First-principles data

## GdCo3B2 (space group P6/mmm), -3% uniaxial strain along [0001]
r²SCAN results
net magnetization: 1.32 Bohr magnetons per atom
observed: unstrained GdCo3B2 (P6/mmm): saturation moment per atom 1.08 μB

## delafossite CuAlO2 (space group R-3m), +0.8% biaxial strain in the (0001) plane
rigid-ion Morse (force field) results
energy relative to the unstrained structure: 1.497 meV atom⁻¹
avg. in-plane stress (+ = tension): 2.995 GPa

## TlTaSe₄ (space group P6̄m2)
rev-vdW-DF2 results
DOS within ~0.2 eV of EF: 0.832 states/eV per atom

## ordered Ge₀.₅Si₀.₅O₂ (space group I4̄)
rigid-ion Morse (force field) results
remark: doubtful
shear modulus (VRH average): 41.09 GPa
polycrystalline Young's modulus (Hill): 110.9 GPa
C11: 193.2 GPa
C12: 67.91 GPa
C13: 108.8 GPa
C33: 152.3 GPa

## Ag3Ni3Sn2 (space group P-4m2)
LDA results
DOS within ~0.2 eV of EF: 0.496 states/eV per atom

## HfGeSi2O8 (space group Cmm2)
PBE results
remark: doubtful: it includes the strain energy of another functional's geometry
ΔEf: -2.43 eV atom⁻¹

## ordered Ge₀.₅Sn₀.₅Se₂, 2D form, isotropic in-plane strain of +3.2%
LDA results
IP: 6.31 eV

## Ni3Au3Sn2 (space group R-3m)
PBE results
ΔEf: -0.04 eV atom⁻¹

## Ti₂TaPd₃Ge₃ (space group Amm2)
r²SCAN results
remark: doubtful: it includes the strain energy of another functional's geometry
ΔEf: -0.60 eV atom⁻¹

## CeC₃O₆H₃ (space group R3m), (0001)-plane biaxial strain: +1%
PBEsol results
net magnetization: 0.08 Bohr magnetons per atom

## rock salt CdO
AM05 results
DOS within ~0.2 eV of EF: 0.042 states/eV per atom

## rutile VO₂ (space group P4₂/mnm)
PBEsol results
mean atomic volume: 9.6 Å³ per atom
observed: volume 9.77 Å³/atom (diffraction)